Calculated properties

| formula | space group | theory | volume [A^3/atom] | measured |
|---|---|---|---|---|
| Nb3Re3Si2B | P-62m | DFT-r2SCAN | 14.0 | - |
| CdSb₂Br₂ | #166 | rev-vdW-DF2 | 32.1 | - |
| Ni₂TaTe₃ | #11 | r2SCAN+rVV10 | 21.1 | - |
| Th2Sb2TeSe | P4mm | r2SCAN+rVV10 | 28.4 | - |
| Tc2Os7C | P63/mmc | DFT-r2SCAN | 13.2 | - |
| ZrCl2 | P63/mmc | HSE06+D3 | 20.4 | ZrCl2 (R3m): volume = 21.33 Å³/atom (diffraction) |
| phosphoryl nitride (PON) | #9 | DFT-r2SCAN | 12.6 | - |
| B₅C₂N₅ | #156 | DFT-r2SCAN | 5.9 | - |